Relaxed structures from a DFT study of interstitial K in Ta3N5 (Cmcm)

They can include metastable forms and reference structures, such as a clean host or a free molecule. Learned potentials proposed many of the starting structures, and made any amorphous part.

A periodic cell (KN50Ta30, charge +1), relaxed in r2SCAN with forces of up to 0.15 eV/Å left:
81
Lattice="0 -10.2616 0 0 0 10.2984 -9.6807 -5.1308 0" pbc="T T T"
Ta -7.754 -11.666 0.624
Ta -3.871 -11.622 0.602
Ta -5.783 -6.522 0.556
Ta -1.957 -6.489 0.6
Ta -0.043 -1.4 0.554
N -7.758 -7.095 0.74
N -3.881 -7.114 0.75
N -1.953 -1.987 0.745
N -5.805 -12.228 0.762
N -0.028 -7.097 0.77
N -7.76 -9.803 1.219
N -3.899 -9.779 1.221
N -0.112 -9.784 1.205
N -5.726 -4.646 1.208
N -1.943 -4.648 1.222
N -7.752 -12.745 2.57
Ta -7.772 -8.32 2.571
Ta -3.941 -8.251 2.571
Ta -0.128 -8.192 2.569
N -9.679 -7.564 2.572
N -5.851 -7.557 2.571
N -2.001 -7.539 2.571
K -7.759 -5.21 2.574
Ta -5.732 -3.055 2.569
Ta -1.924 -3.119 2.571
N -3.843 -2.396 2.572
N -7.75 -9.803 3.928
N -3.889 -9.78 3.923
N -0.108 -9.786 3.941
N -5.726 -4.65 3.939
N -1.942 -4.649 3.924
N -5.807 -12.231 4.377
N -7.759 -7.097 4.404
N -3.883 -7.117 4.392
N -0.029 -7.1 4.369
N -1.955 -1.988 4.397
Ta -7.757 -11.666 4.522
Ta -3.873 -11.622 4.544
Ta -1.96 -6.491 4.546
Ta -5.787 -6.525 4.593
Ta -0.046 -1.399 4.592
Ta -7.753 -8.906 5.765
Ta -3.871 -8.9 5.773
Ta -0.018 -8.901 5.764
Ta -5.808 -3.767 5.766
Ta -1.955 -3.768 5.772
N -7.753 -13.436 5.888
N -5.814 -8.3 5.913
N -1.944 -8.29 5.918
N -3.877 -3.161 5.92
N -0.006 -3.172 5.915
N -7.758 -10.763 6.364
N -3.874 -10.746 6.378
N -5.816 -5.614 6.393
N -1.958 -5.616 6.377
N -0.011 -0.485 6.393
N -5.817 -12.963 7.722
Ta -7.743 -12.282 7.723
Ta -3.87 -12.289 7.722
N -7.747 -7.854 7.723
N -3.877 -7.84 7.721
N 0 -7.832 7.722
Ta -9.675 -7.165 7.722
Ta -5.806 -7.165 7.723
Ta -1.93 -7.159 7.723
N -1.938 -2.706 7.722
N -5.815 -5.615 9.049
N -0.003 -0.485 9.049
N -7.75 -10.761 9.076
N -3.865 -10.746 9.063
N -1.957 -5.616 9.064
N -5.814 -8.299 9.535
N -1.945 -8.291 9.529
N -3.878 -3.161 9.526
N -0.008 -3.172 9.532
N -7.754 -13.436 9.558
Ta -7.755 -8.904 9.676
Ta -3.873 -8.899 9.667
Ta -0.021 -8.9 9.676
Ta -5.811 -3.767 9.674
Ta -1.959 -3.767 9.668

A periodic cell (KN100Ta60, charge +1), relaxed in r2SCAN:
161
Lattice="5.8084 -5.1308 10.2984 5.8084 -5.1308 -10.2984 13.553 5.1308 0" pbc="T T T"
Ta 15.486 -1.373 -9.685
N 13.565 -1.982 -9.543
N 5.702 -4.653 -9.086
K 7.743 -5.212 -7.724
Ta 9.784 -3.053 -7.725
Ta 13.586 -3.125 -7.724
N 11.667 -2.398 -7.724
N 15.505 -2.439 -7.724
N 5.702 -4.653 -6.362
N 9.784 -4.652 -6.361
N 13.562 -4.656 -6.371
N 15.479 0.478 -6.375
N 9.7 -1.965 -5.923
N 13.565 -1.982 -5.905
N 17.414 -1.993 -5.903
N 21.297 -1.952 -5.885
Ta 7.744 -1.39 -5.789
Ta 15.485 -1.373 -5.762
Ta 9.725 -6.526 -5.703
Ta 11.64 -1.363 -5.749
Ta 19.317 -1.397 -5.702
Ta 5.795 -3.767 -4.535
Ta 9.697 -3.766 -4.533
Ta 13.556 -3.775 -4.524
Ta 17.413 -3.779 -4.525
Ta 15.482 1.363 -4.533
N 3.862 -3.156 -4.39
N 7.745 -3.181 -4.416
N 11.627 -3.157 -4.383
N 15.487 -3.169 -4.38
N 19.354 -3.165 -4.379
N 13.547 1.966 -4.392
N 9.694 -5.612 -3.901
N 13.554 -5.626 -3.915
N 7.744 -0.505 -3.942
N 11.626 -0.482 -3.916
N 15.487 -0.488 -3.923
N 19.347 -0.482 -3.9
N 11.616 -7.84 -2.563
Ta 9.682 -7.157 -2.559
Ta 13.556 -7.159 -2.56
N 5.808 -2.709 -2.585
N 9.681 -2.707 -2.581
N 13.553 -2.713 -2.568
N 17.418 -2.708 -2.57
N 21.293 -2.707 -2.574
Ta 3.873 -2.027 -2.59
Ta 7.748 -2.028 -2.589
Ta 11.624 -2.028 -2.57
Ta 15.487 -2.022 -2.571
Ta 19.358 -2.028 -2.558
N 11.61 2.423 -2.578
N 15.484 2.424 -2.575
Ta 13.55 3.103 -2.591
N 9.673 -5.614 -1.225
N 13.554 -5.635 -1.208
N 17.436 -5.613 -1.233
N 21.297 -5.618 -1.226
N 3.886 -0.481 -1.249
N 7.747 -0.495 -1.234
N 11.615 -0.496 -1.223
N 15.485 -0.482 -1.226
N 19.363 -0.491 -1.221
N 9.67 -8.287 -0.759
N 3.877 -3.164 -0.77
N 7.746 -3.166 -0.771
N 11.617 -3.17 -0.76
N 15.482 -3.165 -0.757
N 19.354 -3.165 -0.757
N 9.679 1.962 -0.769
N 13.545 1.966 -0.769
N 13.554 -8.312 -0.732
Ta 11.602 -8.897 -0.615
Ta 5.819 -3.772 -0.626
Ta 9.68 -3.76 -0.622
Ta 13.549 -3.78 -0.615
Ta 17.418 -3.763 -0.621
Ta 21.289 -3.768 -0.617
Ta 7.746 1.356 -0.627
Ta 11.604 1.352 -0.625
Ta 15.486 1.374 -0.626
Ta 9.653 -6.491 0.608
Ta 13.553 -6.52 0.64
Ta 17.45 -6.493 0.601
Ta 3.917 -1.395 0.554
Ta 7.755 -1.374 0.613
Ta 11.621 -1.379 0.622
Ta 15.482 -1.384 0.611
Ta 19.348 -1.37 0.623
Ta 13.51 3.734 0.552
N 15.489 3.18 0.735
N 11.596 -7.095 0.777
N 15.509 -7.096 0.773
N 5.822 -1.988 0.751
N 9.682 -1.975 0.76
N 13.551 -1.987 0.761
N 17.415 -1.975 0.761
N 21.279 -1.976 0.759
N 11.606 3.138 0.753
N 13.55 -4.665 1.23
N 17.428 -4.651 1.223
N 21.286 -4.653 1.225
N 5.794 -4.649 1.224
N 9.662 -4.647 1.223
N 3.976 0.48 1.212
N 7.752 0.476 1.221
N 11.626 0.474 1.224
N 15.483 0.477 1.217
Ta 11.507 -8.184 2.573
N 13.556 -7.625 2.573
N 9.631 -7.534 2.574
Ta 5.795 -3.115 2.574
Ta 9.67 -3.115 2.574
Ta 13.545 -3.126 2.574
Ta 17.406 -3.12 2.574
Ta 21.257 -3.121 2.574
N 3.858 -2.414 2.573
N 7.738 -2.432 2.574
N 11.614 -2.44 2.574
N 15.482 -2.433 2.574
N 19.345 -2.434 2.574
Ta 11.634 2.006 2.574
Ta 15.487 1.958 2.574
N 13.572 2.714 2.574
N 13.552 -4.665 3.919
N 17.429 -4.651 3.926
N 5.796 -4.649 3.924
N 9.665 -4.647 3.926
N 11.627 0.474 3.925
N 15.485 0.477 3.931
N 11.596 -7.095 4.371
N 5.821 -1.989 4.397
N 9.682 -1.975 4.389
N 13.55 -1.987 4.388
N 17.414 -1.975 4.388
N 21.279 -1.976 4.389
Ta 9.653 -6.491 4.541
Ta 7.754 -1.374 4.536
Ta 11.62 -1.379 4.527
Ta 15.481 -1.383 4.538
Ta 19.347 -1.37 4.527
Ta 5.82 -3.772 5.773
Ta 9.681 -3.76 5.77
Ta 13.55 -3.78 5.763
Ta 17.419 -3.763 5.769
Ta 15.487 1.374 5.774
N 3.878 -3.164 5.92
N 7.746 -3.167 5.92
N 11.618 -3.171 5.91
N 15.483 -3.165 5.907
N 9.671 -5.614 6.373
N 11.613 -0.496 6.372
N 15.484 -0.482 6.375
N 19.361 -0.492 6.37
N 9.681 -2.707 7.732
N 13.553 -2.713 7.718
Ta 11.624 -2.028 7.72
Ta 15.488 -2.022 7.721
N 19.349 -0.481 9.05
N 11.626 -3.157 9.533
Ta 9.696 -3.766 9.681

A periodic cell (KN50Ta30, net moment 1 μB), relaxed in HSE06 with forces of up to 0.10 eV/Å left:
81
Lattice="0 -10.2616 0 0 0 10.2984 -9.6807 -5.1308 0" pbc="T T T"
Ta -7.752 -11.671 0.623
Ta -3.864 -11.619 0.597
Ta -5.78 -6.54 0.554
Ta -1.959 -6.501 0.599
Ta -0.041 -1.403 0.552
N -7.763 -7.109 0.734
N -1.953 -1.998 0.745
N -5.799 -12.228 0.779
N -3.88 -7.126 0.753
N -0.022 -7.102 0.784
N -7.76 -9.799 1.214
N -3.897 -9.776 1.213
N -0.109 -9.785 1.198
N -5.73 -4.653 1.199
N -1.946 -4.653 1.214
N -7.746 -12.752 2.572
Ta -7.77 -8.32 2.571
Ta -3.934 -8.251 2.57
Ta -0.127 -8.189 2.569
N -9.678 -7.568 2.571
N -5.849 -7.56 2.571
N -1.992 -7.543 2.574
K -7.757 -5.224 2.574
Ta -5.717 -3.057 2.57
Ta -1.919 -3.127 2.573
N -3.836 -2.402 2.569
N -7.758 -9.8 3.933
N -3.893 -9.778 3.93
N -0.107 -9.787 3.948
N -5.729 -4.655 3.947
N -1.949 -4.653 3.933
N -5.799 -12.233 4.366
N -7.764 -7.111 4.412
N -3.88 -7.126 4.393
N -0.022 -7.103 4.36
N -1.953 -2 4.398
Ta -7.752 -11.672 4.524
Ta -3.864 -11.62 4.546
Ta -1.96 -6.5 4.546
Ta -5.782 -6.537 4.591
Ta -0.041 -1.403 4.596
Ta -7.756 -8.897 5.763
Ta -3.87 -8.887 5.773
Ta -0.023 -8.894 5.763
Ta -5.816 -3.767 5.764
Ta -1.965 -3.767 5.774
N -7.748 -13.421 5.878
N -5.821 -8.293 5.92
N -1.944 -8.281 5.914
N -0.017 -3.164 5.924
N -3.88 -3.149 5.92
N -7.753 -10.76 6.356
N -3.867 -10.741 6.368
N -5.817 -5.616 6.384
N -1.954 -5.618 6.369
N -0.001 -0.483 6.386
N -9.678 -12.961 7.722
N -5.819 -12.961 7.722
Ta -7.749 -12.276 7.723
Ta -3.881 -12.283 7.722
N -7.759 -7.85 7.722
N -3.885 -7.836 7.72
Ta -5.81 -7.168 7.722
Ta -1.932 -7.162 7.722
N -1.948 -2.705 7.723
Ta -0.001 -2.033 7.723
N -7.75 -10.758 9.085
N -3.858 -10.739 9.07
N -5.819 -5.617 9.058
N -1.96 -5.618 9.072
N -0.001 -0.482 9.058
N -5.82 -8.292 9.523
N -1.942 -8.279 9.528
N -0.018 -3.165 9.519
N -3.881 -3.149 9.523
N -7.747 -13.422 9.565
Ta -7.756 -8.894 9.678
Ta -3.871 -8.884 9.663
Ta -0.024 -8.892 9.675
Ta -5.816 -3.768 9.678
Ta -1.964 -3.765 9.671

A periodic cell (KN50Ta30, net moment 1 μB), relaxed in DD-RSH-CAM with forces of up to 0.10 eV/Å left:
81
Lattice="0 -10.2616 0 0 0 10.2984 -9.6807 -5.1308 0" pbc="T T T"
Ta -7.751 -11.671 0.625
Ta -3.863 -11.62 0.598
Ta -5.78 -6.54 0.555
Ta -1.959 -6.501 0.6
Ta -0.041 -1.404 0.553
N -7.763 -7.109 0.736
N -1.952 -1.998 0.747
N -5.799 -12.228 0.781
N -3.88 -7.127 0.754
N -0.022 -7.103 0.786
N -7.76 -9.8 1.213
N -3.897 -9.778 1.212
N -0.108 -9.787 1.198
N -5.733 -4.654 1.198
N -1.946 -4.654 1.214
N -7.746 -12.755 2.572
Ta -7.771 -8.323 2.571
Ta -3.935 -8.254 2.569
Ta -0.128 -8.192 2.569
N -9.678 -7.571 2.57
N -5.848 -7.562 2.571
N -1.992 -7.546 2.574
K -7.757 -5.226 2.574
Ta -5.717 -3.059 2.57
Ta -1.919 -3.129 2.573
N -3.836 -2.404 2.569
N -7.758 -9.801 3.934
N -3.893 -9.78 3.931
N -0.106 -9.789 3.949
N -5.731 -4.656 3.947
N -1.948 -4.654 3.933
N -5.799 -12.234 4.364
N -7.763 -7.112 4.41
N -3.88 -7.127 4.391
N -0.023 -7.104 4.358
N -1.953 -2.002 4.397
Ta -7.752 -11.672 4.523
Ta -3.864 -11.621 4.545
Ta -1.96 -6.5 4.545
Ta -5.781 -6.537 4.591
Ta -0.041 -1.404 4.595
Ta -7.756 -8.896 5.763
Ta -3.87 -8.887 5.774
Ta -0.023 -8.894 5.763
Ta -5.817 -3.767 5.765
Ta -1.965 -3.765 5.775
N -7.748 -13.42 5.88
N -5.821 -8.292 5.921
N -1.944 -8.28 5.916
N -0.017 -3.163 5.926
N -3.88 -3.148 5.922
N -7.753 -10.759 6.355
N -3.867 -10.741 6.367
N -5.817 -5.615 6.383
N -1.955 -5.617 6.369
N -0.001 -0.482 6.385
N -9.678 -12.959 7.722
N -5.819 -12.959 7.723
Ta -7.749 -12.272 7.723
Ta -3.881 -12.281 7.722
N -7.759 -7.847 7.722
N -3.884 -7.834 7.721
Ta -5.81 -7.165 7.722
Ta -1.931 -7.159 7.722
N -1.948 -2.703 7.723
Ta 0 -2.03 7.723
N -7.75 -10.757 9.086
N -3.858 -10.739 9.071
N -5.819 -5.616 9.059
N -1.96 -5.617 9.073
N 0 -0.482 9.059
N -5.82 -8.291 9.521
N -1.942 -8.278 9.526
N -0.018 -3.163 9.518
N -3.882 -3.148 9.522
N -7.748 -13.42 9.563
Ta -7.756 -8.893 9.677
Ta -3.872 -8.884 9.663
Ta -0.025 -8.893 9.675
Ta -5.817 -3.767 9.678
Ta -1.964 -3.764 9.67

A periodic cell (KN50Ta30, charge +1), relaxed in HSE06 with forces of up to 0.14 eV/Å left:
81
Lattice="0 -10.2616 0 0 0 10.2984 -9.6807 -5.1308 0" pbc="T T T"
Ta -0.044 -1.402 0.55
Ta -7.752 -11.666 0.624
Ta -3.869 -11.622 0.598
Ta -5.779 -6.532 0.551
Ta -1.956 -6.491 0.597
N -7.757 -7.104 0.74
N -1.951 -1.996 0.748
N -5.803 -12.232 0.77
N -3.88 -7.125 0.751
N -0.027 -7.105 0.776
N -7.761 -9.799 1.214
N -3.896 -9.78 1.215
N -0.11 -9.786 1.2
N -5.73 -4.652 1.201
N -1.944 -4.65 1.216
N -7.752 -12.746 2.57
Ta -7.77 -8.319 2.571
Ta -3.935 -8.254 2.571
Ta -0.131 -8.191 2.569
N -9.677 -7.565 2.571
N -5.843 -7.562 2.571
N -1.995 -7.539 2.571
K -7.76 -5.216 2.574
Ta -5.726 -3.053 2.569
Ta -1.923 -3.122 2.57
N -3.84 -2.397 2.571
N -7.751 -9.8 3.933
N -3.887 -9.781 3.931
N -0.107 -9.788 3.945
N -5.728 -4.654 3.943
N -1.942 -4.651 3.929
N -5.805 -12.235 4.37
N -7.758 -7.106 4.404
N -3.881 -7.126 4.391
N -0.028 -7.107 4.364
N -1.953 -1.997 4.394
Ta -7.755 -11.666 4.524
Ta -3.872 -11.623 4.548
Ta -5.783 -6.53 4.598
Ta -1.958 -6.492 4.55
Ta -0.047 -1.402 4.597
Ta -7.755 -8.903 5.764
Ta -3.872 -8.898 5.77
Ta -0.02 -8.9 5.76
Ta -5.81 -3.765 5.76
Ta -1.958 -3.767 5.769
N -7.754 -13.427 5.888
N -5.814 -8.292 5.918
N -1.945 -8.283 5.922
N -3.88 -3.153 5.923
N -0.01 -3.163 5.918
N -7.758 -10.761 6.358
N -3.873 -10.745 6.372
N -5.817 -5.614 6.386
N -1.958 -5.615 6.371
N -0.011 -0.485 6.387
N -5.821 -12.962 7.722
Ta -7.745 -12.278 7.723
Ta -3.872 -12.288 7.722
N -7.751 -7.85 7.723
N -3.881 -7.837 7.723
N -0.003 -7.832 7.723
Ta -9.677 -7.164 7.723
Ta -5.809 -7.163 7.724
Ta -1.932 -7.158 7.723
N -1.942 -2.706 7.722
N -7.75 -10.76 9.082
N -3.864 -10.745 9.069
N -5.816 -5.613 9.058
N -1.956 -5.615 9.07
N -0.004 -0.486 9.055
N -5.815 -8.292 9.529
N -1.946 -8.284 9.524
N -3.88 -3.152 9.522
N -0.011 -3.163 9.528
N -7.755 -13.426 9.558
Ta -7.757 -8.903 9.676
Ta -3.874 -8.897 9.669
Ta -0.023 -8.9 9.68
Ta -5.812 -3.762 9.678
Ta -1.961 -3.765 9.67

A periodic cell (KN50Ta30, atomic moments summing to 0.8 μB), relaxed in HSE06:
81
Lattice="0 -10.2616 0 0 0 10.2984 -9.6807 -5.1308 0" pbc="T T T"
Ta -7.751 -11.67 0.622
Ta -3.864 -11.618 0.596
Ta -5.781 -6.539 0.553
Ta -1.958 -6.5 0.598
Ta -0.041 -1.402 0.551
N -7.763 -7.108 0.734
N -1.952 -1.996 0.745
N -5.799 -12.226 0.778
N -3.879 -7.125 0.752
N -0.021 -7.101 0.784
N -7.76 -9.799 1.215
N -3.897 -9.775 1.215
N -0.11 -9.784 1.2
N -5.73 -4.652 1.201
N -1.945 -4.652 1.217
N -7.746 -12.75 2.572
Ta -7.771 -8.317 2.571
Ta -3.935 -8.246 2.569
Ta -0.126 -8.186 2.569
N -9.677 -7.565 2.571
N -5.849 -7.557 2.572
N -1.992 -7.541 2.574
K -7.757 -5.222 2.574
Ta -5.718 -3.053 2.57
Ta -1.918 -3.122 2.573
N -3.836 -2.399 2.57
N -7.758 -9.8 3.931
N -3.894 -9.777 3.928
N -0.108 -9.786 3.946
N -5.729 -4.654 3.945
N -1.948 -4.652 3.93
N -5.799 -12.231 4.366
N -7.763 -7.11 4.411
N -3.88 -7.125 4.393
N -0.022 -7.102 4.36
N -1.953 -1.999 4.398
Ta -7.752 -11.671 4.526
Ta -3.865 -11.619 4.548
Ta -1.959 -6.498 4.547
Ta -5.782 -6.535 4.593
Ta -0.04 -1.401 4.598
Ta -7.756 -8.898 5.761
Ta -3.871 -8.889 5.771
Ta -0.023 -8.895 5.762
Ta -5.817 -3.768 5.763
Ta -1.964 -3.767 5.772
N -7.748 -13.423 5.878
N -5.821 -8.294 5.919
N -1.945 -8.282 5.914
N -3.88 -3.151 5.92
N -0.017 -3.165 5.924
N -7.753 -10.761 6.358
N -3.867 -10.742 6.37
N -5.817 -5.617 6.386
N -1.954 -5.619 6.372
N -0.001 -0.483 6.388
N -9.678 -12.964 7.722
N -5.819 -12.964 7.722
Ta -7.749 -12.281 7.723
Ta -3.881 -12.288 7.722
N -7.759 -7.852 7.722
N -3.885 -7.838 7.72
Ta -5.81 -7.171 7.722
Ta -1.931 -7.166 7.723
N -1.948 -2.708 7.722
Ta -0.001 -2.037 7.723
N -7.751 -10.759 9.083
N -3.858 -10.74 9.068
N -5.819 -5.618 9.056
N -1.959 -5.618 9.07
N -0.001 -0.483 9.056
N -5.821 -8.293 9.523
N -1.943 -8.28 9.528
N -3.882 -3.151 9.524
N -0.018 -3.166 9.52
N -7.748 -13.423 9.565
Ta -7.756 -8.895 9.68
Ta -3.872 -8.885 9.665
Ta -0.025 -8.894 9.677
Ta -5.817 -3.769 9.68
Ta -1.964 -3.766 9.673

A periodic cell (KN50Ta30, charge +1), relaxed in DD-RSH-CAM with forces of up to 0.12 eV/Å left:
81
Lattice="0 -10.2616 0 0 0 10.2984 -9.6807 -5.1308 0" pbc="T T T"
Ta -0.044 -1.399 0.549
Ta -7.752 -11.663 0.623
Ta -3.868 -11.618 0.598
Ta -5.779 -6.527 0.55
Ta -1.955 -6.487 0.597
N -7.758 -7.102 0.741
N -1.951 -1.994 0.748
N -5.803 -12.23 0.77
N -3.88 -7.122 0.752
N -0.028 -7.103 0.776
N -7.761 -9.8 1.216
N -3.897 -9.78 1.217
N -0.11 -9.786 1.201
N -5.731 -4.651 1.202
N -1.945 -4.65 1.218
N -7.752 -12.746 2.57
Ta -7.772 -8.318 2.571
Ta -3.939 -8.251 2.571
Ta -0.134 -8.187 2.568
N -9.677 -7.565 2.571
N -5.845 -7.561 2.571
N -1.997 -7.54 2.571
K -7.761 -5.214 2.574
Ta -1.923 -3.12 2.57
Ta -5.726 -3.049 2.568
N -3.839 -2.398 2.571
N -7.752 -9.8 3.931
N -3.888 -9.781 3.928
N -0.106 -9.788 3.944
N -5.729 -4.654 3.943
N -1.942 -4.651 3.928
N -5.805 -12.234 4.37
N -7.759 -7.104 4.402
N -3.882 -7.124 4.39
N -0.029 -7.105 4.364
N -1.953 -1.996 4.394
Ta -7.755 -11.663 4.524
Ta -3.872 -11.62 4.548
Ta -5.783 -6.526 4.599
Ta -1.958 -6.488 4.551
Ta -0.048 -1.398 4.598
Ta -7.755 -8.907 5.763
Ta -3.872 -8.901 5.77
Ta -0.02 -8.904 5.759
Ta -5.81 -3.769 5.76
Ta -1.958 -3.771 5.769
N -7.753 -13.428 5.889
N -5.814 -8.293 5.918
N -1.944 -8.285 5.922
N -3.879 -3.155 5.923
N -0.009 -3.164 5.918
N -7.758 -10.761 6.36
N -3.872 -10.745 6.373
N -5.818 -5.614 6.389
N -1.958 -5.616 6.373
N -0.011 -0.486 6.389
N -5.821 -12.961 7.722
Ta -7.743 -12.28 7.723
Ta -3.87 -12.291 7.722
N -7.75 -7.851 7.723
N -3.88 -7.838 7.723
N -0.002 -7.832 7.723
Ta -9.674 -7.168 7.723
Ta -5.806 -7.166 7.724
Ta -1.93 -7.162 7.723
N -1.941 -2.706 7.723
N -7.75 -10.76 9.081
N -3.863 -10.745 9.067
N -5.816 -5.613 9.055
N -1.956 -5.615 9.068
N -0.003 -0.485 9.052
N -5.815 -8.293 9.53
N -1.946 -8.286 9.524
N -3.88 -3.153 9.523
N -0.01 -3.164 9.529
N -7.755 -13.427 9.557
Ta -7.757 -8.906 9.677
Ta -3.875 -8.901 9.669
Ta -0.023 -8.904 9.68
Ta -5.813 -3.766 9.677
Ta -1.962 -3.768 9.67

A periodic cell (KN50Ta30, atomic moments summing to 0.8 μB), relaxed in DD-RSH-CAM:
81
Lattice="0 -10.2616 0 0 0 10.2984 -9.6807 -5.1308 0" pbc="T T T"
Ta -7.751 -11.667 0.622
Ta -3.863 -11.615 0.596
Ta -5.78 -6.534 0.552
Ta -1.958 -6.496 0.598
Ta -0.041 -1.398 0.55
N -7.763 -7.106 0.737
N -1.952 -1.995 0.746
N -5.799 -12.225 0.778
N -3.88 -7.123 0.753
N -0.022 -7.1 0.784
N -7.76 -9.8 1.218
N -3.898 -9.776 1.217
N -0.11 -9.784 1.201
N -5.731 -4.651 1.202
N -1.945 -4.652 1.219
N -7.746 -12.75 2.572
Ta -7.772 -8.316 2.571
Ta -3.939 -8.245 2.569
Ta -0.129 -8.182 2.568
N -9.676 -7.565 2.571
N -5.851 -7.556 2.572
N -1.994 -7.542 2.574
K -7.758 -5.22 2.574
Ta -1.918 -3.12 2.572
Ta -5.718 -3.049 2.569
N -3.835 -2.4 2.569
N -7.759 -9.801 3.929
N -3.894 -9.778 3.926
N -0.108 -9.786 3.946
N -5.73 -4.654 3.945
N -1.948 -4.652 3.929
N -5.799 -12.231 4.366
N -7.763 -7.108 4.409
N -3.88 -7.123 4.392
N -0.023 -7.101 4.36
N -1.952 -1.998 4.397
Ta -7.752 -11.669 4.526
Ta -3.864 -11.616 4.547
Ta -1.959 -6.494 4.548
Ta -5.781 -6.531 4.594
Ta -0.04 -1.397 4.599
Ta -7.756 -8.901 5.759
Ta -3.871 -8.893 5.77
Ta -0.023 -8.9 5.762
Ta -5.817 -3.771 5.763
Ta -1.965 -3.771 5.772
N -7.749 -13.423 5.88
N -5.821 -8.295 5.919
N -1.944 -8.284 5.915
N -3.88 -3.152 5.92
N -0.017 -3.166 5.923
N -7.753 -10.76 6.36
N -3.867 -10.742 6.372
N -5.817 -5.617 6.389
N -1.954 -5.619 6.374
N -0.001 -0.483 6.39
N -9.678 -12.964 7.721
N -5.819 -12.963 7.722
Ta -7.747 -12.282 7.723
Ta -3.879 -12.291 7.723
N -7.758 -7.853 7.722
N -3.884 -7.84 7.72
Ta -9.679 -7.171 7.723
Ta -5.808 -7.175 7.722
Ta -1.93 -7.169 7.723
N -1.947 -2.708 7.722
N -7.75 -10.758 9.081
N -3.857 -10.74 9.066
N -5.819 -5.617 9.053
N -1.959 -5.618 9.068
N 0 -0.483 9.053
N -5.82 -8.294 9.524
N -1.943 -8.282 9.528
N -3.882 -3.152 9.524
N -0.018 -3.167 9.52
N -7.748 -13.424 9.563
Ta -7.756 -8.898 9.681
Ta -3.872 -8.889 9.665
Ta -0.025 -8.898 9.677
Ta -5.818 -3.772 9.679
Ta -1.965 -3.769 9.673
